Q: What does DFT-PBEsol give for orthorhombic Sn<sub>2</sub>AuCu<sub>5</sub> (Amm2)?
A: The cell length a is 4.281 angstrom, the b-axis length is 5.696 angstrom, the c-axis lattice parameter is 9.682 angstrom, the ρ is 10.58 g/cm3, the average nearest-neighbor distance ⟨d<sub>NN</sub>⟩ is 2.631 angstrom and the minimum first-shell coordination distance d<sub>min</sub> of Cu is 2.571 angstrom.

Task: estimate the MACE-MPA-0 (machine-learned potential) result for orthorhombic ordered Cd<sub>0.5</sub>Zn<sub>0.5</sub>O (Cmmm).
Answer: mean atomic volume 15 Å^3/atom

Q: What does DFT-PBE give for β-Co?
A: The DOS within ~0.2 eV of E<sub>F</sub> is 1.179 states/eV per atom, the mean carrier speed at the Fermi energy is 3.719 10⁵ m/s, the spin polarization near the Fermi level is -73.54 %, the VRH shear modulus G is 104.3 GPa, the VRH-averaged elastic modulus E is 269.6 GPa and the elastic stiffness coefficient c<sub>11</sub> is 298.9 GPa.
As measured, Co (Fm-3m) has a Young's modulus of 199.7 GPa (β (fcc), 298 K) and a C11 of 225 GPa (298 K). As measured, Co (P63/mmc) has a shear modulus of 76.532 GPa.

Task: estimate the MACE-MPA-0 (machine-learned potential) result for trigonal HfZr<sub>2</sub>C<sub>3</sub> (P-3m1).
Answer: mean atomic volume 13 Å^3/atom

Task: estimate the WC result for monoclinic MoNi (P2/m).
Answer: DOS within ~0.2 eV of E<sub>F</sub> 0.862 states/eV per atom

Task: estimate the SevenNet-0 (machine-learned potential) result for GeHf2N4 (Pm).
Answer: VRH shear modulus G 43.12 GPa, VRH-averaged elastic modulus E 116.1 GPa, Poisson's ratio from the Hill-averaged bulk and shear moduli 0.346, polycrystalline longitudinal sound velocity 4.872 km s⁻¹, transverse acoustic velocity v<sub>T</sub> in polycrystalline form 2.363 km s⁻¹ and Debye temperature from elastic wave velocities 321.1 K

Q: What does DFT-PBEsol give for monoclinic Sn<sub>4</sub>AuIn<sub>4</sub>Cu (C2)?
A: The E<sub>f</sub> is -0.1 eV atom⁻¹.

Task: estimate the DFT-PBE result for MoP (Pnma).
Answer: DOS within ~0.2 eV of E<sub>F</sub> 0.527 states/eV per atom

Task: estimate the hybrid DFT (HSE06) result for SrAg2ZrTe4 (Cmm2).
Answer: calculated electronic band gap 1.6 eV

Q: What does DFT-PBEsol give for SrRuO3 (I4/mcm) (+1.5% biaxial strain in the (110) plane, other dimensions held)?
A: The magnetic moment per atom is 0.3 μ_B/atom.
Measurements on unstrained SrRuO3 (perovskite) find a saturation moment per atom of 0.32 μB (approximate, ground state).

Task: estimate the WC result for a nanosheet of GaTe.
Answer: lowest zone-centre optic mode frequency (negative when imaginary) 43.05 cm^-1

Q: What does DFT (r2SCAN) give for monoclinic Ni<sub>8</sub>PtCo<sub>3</sub> (C2/m)?
A: The magnetic moment per atom is 1.0 μ_B/atom.

Q: What does MACE-MPA-0 (machine-learned potential) give for CuAu-I ordered In<sub>0.5</sub>Ga<sub>0.5</sub>As?
A: The mean atomic volume is 27 Å^3/atom.

Q: What does GW (G₀W₀@PBE) give for cinnabar-type HgSe?
A: The calculated min. direct gap is 1.196 eV.
Experimentally, HgSe (F-43m) has a band gap of 0.0 eV (zero-gap material).

Task: estimate the DFT-PBEsol result for L21 SnMnNi<sub>2</sub> (ε<sub>biax</sub> = -0.75% in the (111) plane).
Answer: cell length a 5.944 angstrom, ρ 9.206 g/cm3, average nearest-neighbor distance ⟨d<sub>NN</sub>⟩ 2.565 angstrom, minimum first-shell coordination distance d<sub>min</sub> of Mn 2.563 angstrom, maximum first-shell bond length around manganese 2.606 angstrom and strain along the (111) plane normal 0.557 %
As measured, unstrained SnMnNi2 (Fm-3m) has a = 6.052 Å (diffraction).

Task: estimate the SCAN result for orthorhombic Co<sub>2</sub>PdB (Pnma).
Answer: DOS within ~0.4 eV of E<sub>F</sub> 0.568 states/eV per atom, spin polarization near the Fermi level -46.70 % and maximum spin magnetic moment on a single atom 1.536 Bohr magnetons